| crystal | space group | measured | functional | result |
|---|---|---|---|---|
| VMoN2 | R-3m | - | MACE-MPA-0 (machine-learned potential) | second-order elastic constant C44 112.0 GPa; Hill-averaged Poisson ratio 0.340; polycrystalline longitudinal elastic wave velocity vl 6.958 km/s; shear sound speed (polycrystalline) 3.423 km/s; Debye characteristic temperature from elastic data 541.7 K |
| PbCdSe2 | R-3m | - | PET-OMAD-S (machine-learned potential) | second-order elastic constant C44 28.61 GPa; Hill-averaged Poisson ratio 0.317; polycrystalline longitudinal elastic wave velocity vl 3.357 km/s; shear sound speed (polycrystalline) 1.738 km/s; Debye characteristic temperature from elastic data 197.6 K |
| W | - | C44 = 160.7 GPa (single crystal, 298 K), Poisson's ratio = 0.28 (polycrystal, 295 K), longitudinal speed of sound = 5.41 km/s (bulk (plate) velocity, drawn), transverse speed of sound = 2870 m/s (bcc), Debye temperature = 310 K (bcc, mean value) | DFT (LDA) | second-order elastic constant C44 150.2 GPa; Hill-averaged Poisson ratio 0.296; polycrystalline longitudinal elastic wave velocity vl 5.246 km/s; shear sound speed (polycrystalline) 2.822 km/s; Debye characteristic temperature from elastic data 377.4 K |
| CuPt-ordered InP0.5As0.5 | - | - | PET-OMat-S+D3(BJ) (machine-learned potential) | second-order elastic constant C44 24.53 GPa; Hill-averaged Poisson ratio 0.293; Vickers hardness (empirical model) 4.234 GPa; polycrystalline longitudinal elastic wave velocity vl 4.315 km/s; shear sound speed (polycrystalline) 2.333 km/s; Debye characteristic temperature from elastic data 258.3 K |
| Ta | Im-3m | C44 = 82 GPa (single crystal, 300 K), Poisson's ratio = 0.342 (bcc, 298 K), longitudinal speed of sound = 4240 m/s (293 K), transverse speed of sound = 2036 m/s (293 K), Debye temperature = 240 K (compiled low-temperature limit) | AM05 | second-order elastic constant C44 81.22 GPa; Hill-averaged Poisson ratio 0.343; polycrystalline longitudinal elastic wave velocity vl 4.277 km/s; shear sound speed (polycrystalline) 2.090 km/s; Debye characteristic temperature from elastic data 268.4 K |
| Ga4TeSeS2 | P3m1 | - | PET-MAD-S 1.6+D3(BJ) (machine-learned potential) | second-order elastic constant C44 9.24 GPa |
| Sc4AlN5 | I4/mmm | - | PET-MAD-S 1.6+D3(BJ) (machine-learned potential) | second-order elastic constant C44 188.1 GPa; Hill-averaged Poisson ratio 0.167; polycrystalline longitudinal elastic wave velocity vl 10.18 km/s; shear sound speed (polycrystalline) 6.437 km/s; Debye characteristic temperature from elastic data 959.5 K |
| ordered AlP0.8As0.2 | I-4 | - | PET-OMat-S+D3(BJ) (machine-learned potential) | second-order elastic constant C44 59.23 GPa; Hill-averaged Poisson ratio 0.274; Vickers hardness (empirical model) 6.837 GPa; polycrystalline longitudinal elastic wave velocity vl 7.371 km/s; shear sound speed (polycrystalline) 4.115 km/s; Debye characteristic temperature from elastic data 496.6 K |
| Ge5Si9 | R3m | - | Tersoff (force field) | second-order elastic constant C44 48.75 GPa; Hill-averaged Poisson ratio 0.246; Vickers hardness (empirical model) 8.260 GPa; polycrystalline longitudinal elastic wave velocity vl 6.816 km/s; shear sound speed (polycrystalline) 3.957 km/s; Debye characteristic temperature from elastic data 474.5 K |
| RbCuScN2 | P-4m2 | - | PET-OMat-S (machine-learned potential) | second-order elastic constant C44 0.35 GPa |
| TiMoN2 | P-6m2 | - | PET-OMat-S (machine-learned potential) | second-order elastic constant C44 195.7 GPa; Hill-averaged Poisson ratio 0.235; polycrystalline longitudinal elastic wave velocity vl 9.005 km/s; shear sound speed (polycrystalline) 5.302 km/s; Debye characteristic temperature from elastic data 814.0 K |
| AuZnAl | F-43m | - | DFT-PBE | second-order elastic constant C44 19.70 GPa; Hill-averaged Poisson ratio 0.424; polycrystalline longitudinal elastic wave velocity vl 3.619 km/s; shear sound speed (polycrystalline) 1.317 km/s; Debye characteristic temperature from elastic data 167.6 K |
| ordered Mg0.5Zn0.5HfO3 | R3 | - | MACE-MPA-0 (machine-learned potential) | second-order elastic constant C44 40.90 GPa; Hill-averaged Poisson ratio 0.339; polycrystalline longitudinal elastic wave velocity vl 5.385 km/s; shear sound speed (polycrystalline) 2.660 km/s; Debye characteristic temperature from elastic data 389.9 K |
| ordered Cd0.5Hg0.5Te | P-4m2 | - | DFT-PBEsol | second-order elastic constant C44 19.64 GPa; Hill-averaged Poisson ratio 0.352; polycrystalline longitudinal elastic wave velocity vl 2.974 km/s; shear sound speed (polycrystalline) 1.420 km/s; Debye characteristic temperature from elastic data 145.9 K |
| In4Ga3AlN8 | P-4 | - | MACE-MPA-0 (machine-learned potential) | second-order elastic constant C44 90.85 GPa |
| Li2TaAsO6 | R-3 | - | MACE-MPA-0 (machine-learned potential) | second-order elastic constant C44 127.1 GPa; Hill-averaged Poisson ratio 0.224; polycrystalline longitudinal elastic wave velocity vl 7.032 km/s; shear sound speed (polycrystalline) 4.194 km/s; Debye characteristic temperature from elastic data 641.5 K |